Computed values

1. PdIn2(010) surface (Fddd), thickness t = 9.8 Å: HSE calculated bandgap energy 0.00 eV
2. SrPtAuSn2 (P4/nmm), (100) surface, 9.4 Å film: HSE calculated bandgap energy 0.00 eV
3. Si3CSn2(010) surface (Cm), thickness t = 5.8 Å: HSE calculated bandgap energy 0.00 eV
4. BaSrZrS2Te2 (Cmcm): HSE calculated bandgap energy 0.60 eV
5. BaSrBiAt (R3m): GGA-PBEsol calculated bandgap energy 0.83 eV
6. MoPtNi2(100) surface (I4/mmm), thickness t = 3.7 Å: HSE calculated bandgap energy 0.00 eV
7. SrCrMn2F8 (Cmmm), (100) surface, 7.0 Å film: AM05 (remark: not the ground state) calculated bandgap energy 0.41 eV
8. P2S3 (Pnma): HSEsol calculated bandgap energy 1.32 eV
9. Sc2TeSe (R-3m): GGA-PBEsol calculated bandgap energy 0.00 eV
10. HfZrN2O (I4mm): HSE calculated bandgap energy 2.86 eV
11. In2Ga6As3PSb4 (Fmm2): B1WC calculated bandgap energy 0.49 eV
12. PdSnSe4 (P2/m), sheet, 1 layer: r2SCAN+D3(BJ) calculated bandgap energy 0.69 eV
13. Mn3B2 (P4/mbm): HSE calculated bandgap energy 0.00 eV
14. In4GaP4Sb (Imm2): HSE12s+SOC calculated bandgap energy 0.64 eV
15. NaSbS2, (001) film, about 11 Å thick, with Ag for the outermost Na: optB86b-vdW calculated bandgap energy 0.40 eV
16. LiAlSe2 (I-42d): rSCAN calculated bandgap energy 3.51 eV; vs expt.: LiAlSe2 (Pna21): band gap = 3.6 eV (powder, optical band gap)
17. Na5InO4(100) surface (Pmmn), thickness t = 11.0 Å: LDA calculated bandgap energy 1.39 eV
18. MgGa2SiN4(100) surface (I-42m), thickness t = 4.5 Å: r²SCAN calculated bandgap energy 0.00 eV
19. Fe10Si, thin film exposing the (100) face, thickness of about 10 Å, with substitution of the outermost Fe by Co: HSE calculated bandgap energy 0.00 eV
20. HgZn2S3 (Imm2): N12-SX calculated bandgap energy 2.11 eV
21. NbMnFeAl(110) surface (F-43m), thickness t = 4.2 Å: HISS calculated bandgap energy 0.00 eV
22. Ru3Ta3Ni2 (P4mm): HSE calculated bandgap energy 0.00 eV
23. CoPdNi5(11-20) surface (R3m), thickness t = 6.3 Å: r²SCAN calculated bandgap energy 0.00 eV
24. BaAu2SnS4 (I222): r²SCAN calculated bandgap energy 1.20 eV